GGA-PBEsol gives Sn$_2$La (space group I4$_1$/amd) an atomic volume of 29.8 Å³/atom.
GGA-PBEsol gives BiAu$_2$Ni$_3$ (space group P$\bar{6}$m2) an atomic volume of 16.5 Å³/atom.
HISS+SOC predicts that Al$_4$RhTi (space group Cmmm) has an atomic volume of 18.1 Å³/atom.
HSE predicts that Y3AlN (space group Pm-3m) (-1.6% biaxial strain in the (111) plane) has an atomic volume of 21.0 Å³/atom.
N12 gives Sn2Ge3Si3 (space group Pm) an atomic volume of 23.9 Å³/atom.
r2SCAN+SOC gives Pt$_2$YLa (space group Amm2) an atomic volume of 23.6 Å³/atom.
LDA predicts that antifluorite potassium telluride (+1.5% uniaxial strain along [001]) has an atomic volume of 41.3 Å³/atom. Experiment gives unstrained K2Te (Fm-3m) a volume of 46.50 Å³/atom (diffraction).
GGA-PBEsol predicts that Sc3RbCu2O6 (space group C2/m) (remark: doubtful: it relaxed to a cell whose proportions differ from the given one's by over 8%) has an atomic volume of 13.9 Å³/atom.
GGA-PBEsol gives GaInAg$_2$S$_4$ (space group I$\bar{4}$2m) an atomic volume of 22.3 Å³/atom.
SevenNet-0 (machine-learned potential) predicts that BiLi$_2$CsBr$_6$ (space group R$\bar{3}$) has an atomic volume of 38.5 Å³/atom.
r²SCAN gives ordered Cd$_{0.2}$Zn$_{0.8}$Se (space group R3m) (-2.25% biaxial strain in the (0001) plane) an atomic volume of 23.2 Å³/atom.
GFN1-xTB (tight binding) gives zinc blende beryllium telluride (+0.75% uniaxial strain along [001]) an atomic volume of 21.5 Å³/atom.